Computed values

crystal  space group  case  measured  theory  remark  result
Y2Si2O7  P21/m  Zr substituting for Y, 1 in 8  -  DFT-PBE  -  total magnetic moment per cell 1 Bohr magnetons; maximum site-projected spin moment 0.418 Bohr magnetons
InAl2P3  I-4m2  (100) surface, 7.9 Å film  -  HSE06@PBE  -  computed band gap 1.98 eV
Bi$_4$Sb$_2$Te$_7$S$_2$  -  two-dimensional structure  -  HSE06@PBE  -  computed band gap 1.09 eV
monoclinic Ag$_2$CuSn(010) slab  P2$_1$/m  film thickness 9.1 Å  -  DFT-PBEsol  -  surface energy 0.82 J/m2
HfVO4  -  sheet  -  DFT-PBEsol  -  maximum site-projected spin moment 0.995 Bohr magnetons
orthorhombic ScNbO$_4$(100) slab  Pmn2$_1$  film thickness 10.2 Å  -  DFT-PBE  -  E$_{vac}$ − E$_{VBM}$ 6.86 eV
tetragonal ZrTi$_2$N$_3$  I4/mmm  neutral N monovacancy (next to 5 Ti and 1 Zr), relative to the pure elements, supercell of 30 atoms  -  DFT-PBE  -  defect formation energy 2.64 eV
cubic ordered Mg$_{0.75}$Zn$_{0.25}$O  Pm$\bar{3}$m  neutral Zn on the Mg site, 32-atom host supercell  -  DFT-PBEsol  -  mean radial displacement of the defect's first coordination shell (positive outward) 0.020 Å; largest atomic shift in the host crystal 0.024 Å
Co2Ni2GeSi3  Pm  -  -  GFN1-xTB (tight binding)  -  G$_{Hill}$ 54.55 GPa; E$_{Hill}$ 143.9 GPa; highest Γ-point phonon frequency of the simulation cell 395.0 1/cm; ν$_H$ 0.319; polycrystalline P-wave velocity 5.688 km s⁻¹; isotropic aggregate V$_S$ 2.932 km s⁻¹
Heusler TaRu$_2$Al(110) slab  -  film thickness 8.7 Å  -  DFT-PBEsol  -  work function 4.67 eV
NiAs-type TiAs(11$\bar{2}$0) slab  -  film thickness 9.0 Å  -  DFT-PBEsol  -  work function 4.26 eV
CoFe  Cmmm  (010) surface, 4.0 Å film  -  PET-OMat-S (machine-learned potential)  -  surface energy 2.28 J/m2
hcp Ni  P63/mmc  -  Ni (Fm-3m): volume 10.94 Å³/atom (diffraction)  DFT-PBEsol  -  average volume per atom 10.4 Å^3/atom
monoclinic ordered PbGeTe$_{0.5}$Se$_{1.5}$  Cm  -  -  PET-MAD-S 1.6 (machine-learned potential)  -  G$_{Hill}$ 9.94 GPa; E$_{Hill}$ 25.99 GPa; highest Γ-point phonon frequency of the simulation cell 178.5 1/cm; formation energy referenced to the R3m phases of Ge$_4$TeSe$_3$ and Pb$_4$TeSe$_3$ -2.726 meV/atom; ν$_H$ 0.308; polycrystalline P-wave velocity 2.350 km s⁻¹
trigonal NaCuCl$_2$  P3m1  -  -  DFT-PBE  -  compression modulus 27 GPa
orthorhombic PdGe(010) slab  -  film thickness 3.6 Å  -  DFT-PBEsol  -  mean nearest-neighbor separation 2.503 Å; slab thickness d between the centres of the outermost atoms 2.697 Å; shortest interatomic distance 2.503 Å
CoNiSi2  P21  (001) surface, 17.9 Å film  -  optB86b-vdW  doubtful: it includes the strain energy of another functional's geometry  surface energy 1.57 J/m2
monoclinic MnRhP$_4$  P2/m  -  -  DFT-r2SCAN  -  density of states within about 0.2 eV of the Fermi energy 0.253 states/eV per atom; DOS spin polarization near E$_F$ -18.09 %; maximum site-projected spin moment 0.576 Bohr magnetons
Ge  Cmcm  (001) surface, 6.6 Å film, hydrogen-capped  -  DFT-r2SCAN  doubtful: the k-points may have missed a band edge, or a crossing of bands  computed smallest valence-to-conduction band gap at the same k-point 0.947 eV
trigonal TiMoS$_2$Se$_2$  P3m1  -  -  r²SCAN+D3(BJ)  -  unit-cell parameter a 3.314 Å; c 12.48 Å
cubic BaPbNb$_2$O$_6$  Fm$\bar{3}$m  -  -  DFT-PBE  -  density of states within about 0.4 eV of the Fermi energy 0.285 states/eV per atom
InP  -  -  hole mass 0.4 m_e (298 K)  WC  -  directionally averaged hole effective mass (harmonic mean) 0.102 m₀
antifluorite Mg$_2$Ge(111) slab  Fm$\bar{3}$m  film thickness 14.7 Å  bulk Mg2Ge (antifluorite, Fm-3m): smallest direct gap 1.64 eV (E0 transition at k = 0, tentative assignment, electroreflectance)  DFT-r2SCAN  -  computed smallest valence-to-conduction band gap at the same k-point 1.312 eV
orthorhombic Hf$_2$Ti$_2$NbC$_2$N$_3$  Imm2  -  -  DFT (LDA)  -  density of states within about 0.4 eV of the Fermi energy 0.340 states/eV per atom
inverse Heusler Mn$_2$RuSi(110) slab  -  film thickness 8.1 Å  -  DFT-PBE  doubtful  density of states within about 0.2 eV of the Fermi energy 0.885 states/eV per atom; DOS spin polarization near E$_F$ 17.44 %; maximum site-projected spin moment 2.864 Bohr magnetons
tetragonal Hf$_2$Si  I4/mcm  neutral Si monovacancy, 24-atom host supercell  -  DFT (LDA)  -  mean radial displacement of the defect's first coordination shell (positive outward) -0.006 Å; largest atomic shift in the host crystal 0.039 Å
orthorhombic Au$_2$O$_3$  Fdd2  -  -  HSE06@PBE  -  computed band gap 2.39 eV
MgCdZnO3  Cm  (010) surface, 6.6 Å film  -  DFT-PBEsol  -  E$_{vac}$ − E$_{VBM}$ 5.72 eV
MoSeTe  R3m  sheet, 1 layer  -  DFT (LDA)  -  formation enthalpy -0.36 eV/atom
monoclinic HfMoN$_2$O$_2$(001) slab  C2/m  film thickness 13.0 Å  -  PBE0@PBE  -  computed smallest valence-to-conduction band gap at the same k-point 3.275 eV
GdRu2Si2  I4/mmm  -  ordered moment 6.98 μB (for Gd, at 5 K, by neutron diffraction, on a powder)  LDA (VWN)  -  density of states within about 0.4 eV of the Fermi energy 0.589 states/eV per atom; DOS spin polarization near E$_F$ -16.14 %; maximum site-projected spin moment 6.947 Bohr magnetons
MoSi2-type FeAl$_2$(110) slab  I4/mmm  film thickness 10.5 Å  -  DFT-PBE  doubtful  work function 4.38 eV